Calculated properties

| Formula | Space group | Case | Theory | Remark | Result | lab value |
|---|---|---|---|---|---|---|
| NaN3 (sodium azide) | No. 166 | neutral native sodium interstitial (Na_i), 32-atom cell | r²SCAN+D3(BJ)-ATM | - | M_tot per cell 1 μB; maximum site-projected spin moment 0.072 μB | - |
| Ta3VIr2Co4 | No. 38 | - | PET-OMat-S (machine-learned potential) | - | GH 92.35 GPa; isotropic Young's modulus in the Voigt–Reuss–Hill (VRH) scheme 245.5 GPa; highest Gamma-point phonon wavenumber of the calculated cell 328.4 cm⁻¹; ΔH_mix relative to Ta2IrCo2 (P4/mbm) and V2IrCo2 (P4/mbm) 11.91 meV per atom; Hill-averaged Poisson ratio 0.329; longitudinal sound speed in the polycrystalline material 4.967 km/s | - |
| CsLiMgS2 | No. 119 | neutral lithium vacancy defect (Vac_Li), 25-atom cell, from the pure elements | optPBE-vdW | doubtful: it includes the strain energy of another functional's geometry | formation energy 3.5 eV | - |
| Ta2Nb2V3C7 | No. 166 | silicon-for-carbon substitution (Si_C) (next to 6 V), 4.76% Si | DFT-r2SCAN | - | density of electronic states g(E) within roughly 0.4 eV on either side of the Fermi level 0.474 states/eV per atom | - |
| VMn | Pm-3m | - | DFT-r2SCAN | - | density of electronic states g(E) within roughly 0.4 eV on either side of the Fermi level 0.389 states/eV per atom | - |
| Ba2Pd6SnSb | C2/m | neutral Pd vacancy (site 1 of 2), 30-atom cell | DFT-r2SCAN | - | average outward displacement of the defect's nearest neighbors -0.020 Å; maximum host-atom displacement 0.117 Å | - |
| HfZr7C4N | No. 160 | - | BEEF-vdW | doubtful: it includes the strain energy of another functional's geometry | ΔH_mix relative to Hf8C4N (R-3m) and Zr8C4N (R-3m) 0.232 meV per atom | - |
| Mo2CoNiSi2 | No. 160 | (11-20)-oriented surface, 3.9 Å film | DFT-r2SCAN | - | mean NN distance 2.276 Å; film thickness t from the outermost nuclear positions 2.065 Å; shortest interatomic distance d_min 2.204 Å | - |
| W3B2 | P4/mbm | (101) surface, 5.6 Å film | DFT-r2SCAN | - | density of electronic states g(E) within roughly 0.2 eV on either side of the Fermi level 0.486 states/eV per atom | - |
| Sr2Ni3 | No. 64 | - | r²SCAN+rVV10 | - | theoretical band-gap energy 0.0 eV | - |
| Ba3Ta4O12 | No. 229 | antimony-for-tantalum substitution (Sb_Ta), 1 in 8 | r²SCAN+SOC | doubtful: it includes the strain energy of another functional's geometry | substitution energy 5.4 eV | - |
| NaIrPb2O6 | No. 146 | neutral lead antisite on the sodium site (Pb_Na), 40-atom cell | DFT-r2SCAN | - | density of electronic states g(E) within roughly 0.4 eV on either side of the Fermi level 0.358 states/eV per atom | - |
| Ba2NiPtGe6 | No. 38 | - | DFT-PBEsol | - | formation energy from the elements -0.6 eV/atom | - |
| La3Pd2NiSn3 | No. 189 | (10-10)-oriented surface, 6.6 Å film | optPBE-vdW | - | density of electronic states g(E) within roughly 0.2 eV on either side of the Fermi level 0.855 states/eV per atom | - |
| MgHgZn2Te4 | No. 82 | - | DD-RSH-CAM | - | theoretical band-gap energy 1.9 eV | - |
| ordered Hf0.5Ti1.5Sn | No. 38 | - | DFT-r2SCAN | - | crystal density 8.083 g cm⁻³; mean NN distance 2.801 Å; mean bond length at the Ti site for 11-fold coordination 3.046 Å; mean bond length at the Hf site for 11-fold coordination 2.987 Å | - |
| RuCrO4 | No. 65 | (0 1 0)-oriented surface, 9.6 Å film | DFT-PBEsol | doubtful | density of electronic states g(E) within roughly 0.2 eV on either side of the Fermi level 0.601 states/eV per atom; spin polarization near the Fermi level 25.91 %; maximum site-projected spin moment 1.719 μB | - |
| SrLa7 | Immm | (100) surface, 7.4 Å film | PET-OMAD-S (machine-learned potential) | - | surface energy 0.6 J m⁻² | - |
| HgAl2Te2Se2 | P1 | - | DFT (LDA) | - | formation energy from the elements -0.5 eV/atom | - |
| Rb2WClI3Br2 | No. 8 | - | LAK | - | density of electronic states g(E) within roughly 0.4 eV on either side of the Fermi level 0.745 states/eV per atom | - |
| Ba2ZrSnO6 | I4/mmm | - | DFT-PBEsol | - | theoretical widest DOS gap near the Fermi level EF 4.160 eV; theoretical HOMO-LUMO gap 4.160 eV | BaZr0.5Sn0.5O3 (alloy, Pm-3m): band gap 4.2 eV (UV-vis diffuse reflectance at room temperature) |
| PbGeSn4S4TeSe | No. 8 | - | DFT-r2SCAN | doubtful: the cell and its end members may not have kept one structure | ΔH_mix relative to Pb2Sn4S4TeSe (Cm) and Ge2Sn4S4TeSe (Cm) 5.244 meV per atom | - |
| TiS2I2 | - | Sb substituting for S (site 1 of 2) in a sheet, 1 in 12 | DFT-r2SCAN | doubtful | conduction band minimum below the vacuum level 5.0 eV | - |
| MgCd2HgTe4 | Amm2 | neutral Te vacancy (next to 2 Cd and 2 Hg), 32-atom cell | DD-PBE0 | - | theoretical widest DOS gap near the Fermi level EF 1.737 eV; theoretical HOMO-LUMO gap 1.737 eV | - |